Simulation summary

r2SCAN predicts that monoclinic ordered Sn0.25Si0.375Ge0.375 (#6) (+2% uniaxial strain parallel to [001]) (remark: without LO-TO splitting) has a highest phonon wavenumber at q = 0 (without LO–TO splitting) of 386 cm-1.
rVV10 gives monoclinic Sn2STeSe2 (#8) a softest optical mode frequency at q = 0 (negative if unstable) of 38.02 cm-1.
HSE06 predicts that cubic ZrPdAuSn (#216) has a density of states within about 0.2 eV of the Fermi energy of 0.301 states/eV per atom, a mean Fermi speed of 7.995 10⁵ m/s, a G_VRH of 19.41 GPa, a Young's modulus E in the Hill approximation of 55.72 GPa, a C11 of 145.2 GPa and a C12 of 142.2 GPa.
PET-OMat-S (machine-learned potential) predicts that orthorhombic Mn5Pt (#65) (remark: without LO-TO splitting) has a highest phonon wavenumber at q = 0 (without LO–TO splitting) of 235 cm-1.
SevenNet-0 (machine-learned potential) predicts that trigonal TiNb5C3 (#157) has a ΔH_f of -0.57 eV atom⁻¹.
r2SCAN gives Ba2ZrGeO6 (Fm-3m) a bulk modulus B_0 of 175 GPa.
r2SCAN gives tetragonal AgIn3As2Te2 (#115) a C44 of 23.98 GPa, a Poisson's ratio (Hill) of 0.326, a polycrystalline P-wave velocity of 3.606 km/s, a speed of sound (shear waves, polycrystal) of 1.833 km/s and a Debye temperature Θ_D from the average sound velocity of 194.3 K.
PBEsol+SOC predicts that NiMoO3 (R-3) has a density of states within about 0.2 eV of the Fermi energy of 0.388 states/eV per atom, a maximum local spin moment of 1.091 μ_B and a largest orbital moment magnitude on any atom of 0.102 μ_B.
rigid-ion Morse (force field) gives rhombohedral ordered Mg0.6Zn0.4O (#166) (+1.6% biaxial strain parallel to (0001)) a strain energy of 5.205 meV atom⁻¹ and a mean in-plane normal stress in the tension-positive convention of 5.438 GPa.
HSE12s predicts that tetragonal Ti4CuAl3 (#123) has a theoretical band gap of 0.00 eV.
TPSS predicts that hexagonal PtPd (#187) has a ΔH_f of 0.01 eV atom⁻¹.
HSE06 gives hexagonal PtNi5 (#187) (-1.5% biaxial strain parallel to (0001)) (remark: doubtful: the run may have ended in a false, metastable or unconverged electronic or spin state) a softest optical mode frequency at q = 0 (negative if unstable) of -91.37 cm-1.
HSE06 gives In3Li (Pm-3m) (on the lattice of In3Ga) a theoretical band gap of 0.00 eV.
PBEsol gives orthorhombic NbMo3CN (#44) a volume per atom of 12.2 Å3/atom.
r2SCAN+D3(BJ) predicts that 2H-NbS2 (#194) (+1.2% biaxial strain parallel to (0001)) has a volume per atom of 19.5 Å3/atom.
PBEsol+DMFT gives rhombohedral TaRh3 (#166) a theoretical band gap of 0.00 eV.
HSE06 predicts that monoclinic ZrVC (#11) has a density of states within about 0.2 eV of the Fermi energy of 0.481 states/eV per atom.
PBEsol predicts that tetragonal ZrIn2Zn (#139) has a softest optical mode frequency at q = 0 (negative if unstable) of 70.93 cm-1, a phonon resistivity ρ_ph perpendicular to c at room temperature of 29.71 uOhm cm, a ρ_ph(300 K) along c of 27.40 uOhm cm, a λ_ep of 0.508 and an electron mean free path at room temperature of 4.358 nm.
SevenNet-0 (machine-learned potential) gives W3Si5Ge (C2) a volume per atom of 14.0 Å3/atom.
HSE06 predicts that TiRh3 (Pm-3m) (+1.5% uniaxial strain along [001]) has a volume per atom of 13.8 Å3/atom. Measurements on unstrained TiRh3 (Pm-3m) find a volume of 13.96 Å³/atom (diffraction).
HSE06 gives tetragonal Zr2TiCu (#123) a volume per atom of 18.8 Å3/atom.
AM05 predicts that tetragonal Ni5GeSn (#123) has a density of states within about 0.2 eV of the Fermi energy of 0.503 states/eV per atom.
SOGGA predicts that monoclinic Ga4Al2N4SbP (#8) ((100) biaxial strain, ε_∥ = +3%, ε_⊥ = 0) has a theoretical band gap of 0.00 eV.
r2SCAN predicts that orthorhombic GaAl2N3 (#71) (uniaxial strain ∥ [010]: -2.4%, transverse dimensions constant) has an average distance from each atom to its closest neighbor of 2.002 Å, a shortest center-to-vertex distance in the Al coordination polyhedron of 2.002 Å and a distance from Al to its farthest first-shell neighbor of 2.056 Å.